DFT results

## rhombohedral zinc germanium nitride (ZnGeN2) [#166], biaxially strained by -1.2% in the (0001) plane
PBE0@PBE results
computed min. direct gap: 3.013 eV
experiment: unstrained ZnGeN2 (Pna21): band gap 3.2 eV (powder, diffuse reflectance at room temperature)

## rhombohedral sodium yttrium sulfide (NaYS2) [#166], P = 0.5 GPa
PBEsol results
computed min. direct gap: 2.956 eV

## trigonal lanthanum sesquisulfide (La2S3) [#164]
WC results
computed min. direct gap: 2.127 eV
experiment: La2S3 (γ, Th3P4-defect structure, I-43d): optical gap 2.9 eV

## trigonal silicon carbide (SiC) [#156], +2% uniaxial strain parallel to [1-100]
GFN1-xTB (tight binding) results
computed min. direct gap: 2.121 eV
experiment: unstrained SiC (3C, F-43m): smallest direct gap 6.0 eV (298 K)

## rhombohedral ordered Ge0.5Si0.5C [#160]
GFN1-xTB (tight binding) results
computed min. direct gap: 1.928 eV

## tetragonal Al2InN3 [#119], in the GaAl2N3 lattice
PBEsol results
computed min. direct gap: 2.187 eV

## rock-salt strontium sulfide [#225], biaxially strained by +0.75% in the (001) plane
HSE06@PBE results
computed min. direct gap: 4.004 eV
experiment: unstrained SrS (NaCl type, Fm-3m): smallest direct gap 4.83 eV (single crystal, 2 K, direct gap at X point)

## trigonal PtRb2Si2 [#164]
AM05 results
remark: doubtful: the gap is so narrow that the bands may be crossed or inverted
computed min. direct gap: 0.175 eV